[GFN1-xTB (tight binding)] W3MoS4Se4 in Pmm2, -1% equibiaxial strain in (010): atomic volume = 17.7 Å³ per atom
[PBE] beta-potassium bismuth disulfide: atomic volume = 27.9 Å³ per atom; vs expt.: volume 27.18 Å³/atom (293 K, diffraction)